CrCo7 (P4/mmm), +1.5% biaxial strain in the (001) plane by TASK -> net moment 1.92 μB per atom
FePt$_{3}$ (I4/mmm) by LDA -> net moment 0.89 μB per atom [experimental value: Fe0.25Pt0.75 (alloy, Fm-3m): saturation moment per atom = 0.94 μB (4.2 K, magnetization)]
Pt$_{3}$Ni$_{5}$ (I$\bar{4}$m2), fixed Pt$_{3}$Pd$_{5}$ cell by GGA-PBEsol -> net moment 0.64 μB per atom
Y$_{2}$MnNi$_{4}$Sb$_{3}$ (P$\bar{4}$m2) by r²SCAN -> net moment 0.42 μB per atom
FeGaO3 (P63/mmc), spins up-down-up-down by r²SCAN -> net moment 0.00 μB per atom [experimental value: FeGaO3 (orthorhombic Pc2_1n, Pna21): saturation moment per atom = 0.09 μB (ceramic, 5 K, vibrating sample magnetometry)]
MnMo (P4/nmm) by PBEsol+SOC (remark: not the ground state) -> net moment 0.63 μB per atom
MnAl$_{2}$SnO$_{6}$ (R3) by GAM -> net moment 0.50 μB per atom
CrRhAs (P$\bar{6}$2m), UUD spin structure by HSE06 -> net moment 0.43 μB per atom
CrPtPd$_{6}$ (P4/mmm) by GGA-PBEsol -> net moment 0.26 μB per atom
Ti2MnCdC (I4/mmm), on the lattice of Sc2MnCdC by HSE06 -> net moment 0.41 μB per atom
PuZn$_{2}$ (Fd$\bar{3}$m) by LDA (VWN) -> net moment 1.78 μB per atom
IrRh$_{2}$Co$_{2}$Pt$_{3}$ (Fmmm) by r²SCAN -> net moment 0.81 μB per atom